Simulation summary

Crystal	Space group	Method	Unit-cell parameter a [angstrom]	Lattice parameter c [angstrom]	Volumetric mass density [g/cm³]	Mean distance to the closest neighbouring atom [angstrom]	Distance from nickel to the closest atom in its first coordination shell [angstrom]	d_max from Ni to its first coordination shell [angstrom]	experiment
SrNiF6	R-3m	hybrid DFT (HSE06)	7.180	6.660	4.361	1.877	1.764	1.764	a = 7.074, c = 6.656 Å (diffraction)